Simulation summary

compound	symmetry	system	experiment	theory	remark	result
CdSeTeZn	Pmm2, #25	ε_[010] = +2%, uniaxial	-	PBE+D4	-	calculated Eg (direct) 0.542 eV
α-CdO4S	Pmn21, #31	(001) biaxial strain, ε = +1.5%	unstrained CdO4S (Pmn21): volume 12.12 Å³/atom (diffraction)	PBE	-	V/N 13.3 Å3/atom
In2SnTi12Tl	P-6m2, #187	ε_[0001] = +1.5%, uniaxial	-	r²SCAN+SOC	-	mean density of states in a window of roughly ±0.4 eV centred on EF 1.055 states/eV per atom
BaK2S2	P-3m1, #164	ε_[11-20] = +1%, uniaxial	-	B3PW91	-	calculated band gap 4.22 eV
BIn2P3	P3m1, #156	-	-	PET-OMAD-S (machine-learned potential)	-	elastic stiffness c44 29.35 GPa
Ag2CuSn	Pmm2	+1.6% biaxial strain in the (001) plane	-	PBE	-	mean density of states in a window of roughly ±0.2 eV centred on EF 0.271 states/eV per atom
CrMoS4	P-6m2, #187	-	-	r²SCAN+rVV10	-	bulk modulus B0 56 GPa
C5HfNb4	R-3m, #166	-	-	PET-OMat-S (machine-learned potential)	-	V/N 11.6 Å3/atom
Al4Se3S	P3m1	-	-	SevenNet-0+D3(BJ) (machine-learned potential)	without LO-TO splitting	highest optical phonon frequency at Γ 493 1/cm
ordered Sn0.5Si0.5O2	C2, #5	(010) biaxial strain, ε = +2.4%	-	PBE+D3(BJ)	-	V/N 16.8 Å3/atom
hexagonal GaInO3	P63/mmc, #194	(11-20) biaxial strain, ε = -3%	-	GLLB-SC	-	harmonic average of the effective mass of holes over crystal directions 1.773 mₑ
AsMg3P	Pmm2, #25	(010) biaxial strain, ε = -3%	-	LDA	-	V/N 21.6 Å3/atom
ordered AlAs0.25P0.75	P-43m, #215	(111) biaxial strain, ε = -0.75%	-	PBE	-	lowest zone-center optical phonon frequency (negative if imaginary) 118.8 1/cm
InGaS2	P63mc	-	-	GW (G0W0 from PBE)	-	calculated Eg (direct) 1.910 eV
AlO6Sr2Ta	P4/mmm, #123	+2.4% shear deformation between [001] and [100]	-	PBE	-	average distance from each atom to its closest neighbor 2.100 Å; shortest center-to-vertex distance in the Sr coordination polyhedron 2.593 Å; longest Sr–neighbour distance in the first coordination sphere 3.038 Å
C2HfTa	P4/mmm, #123	-	-	PBEsol	without LO-TO splitting	highest optical phonon frequency at Γ 639 1/cm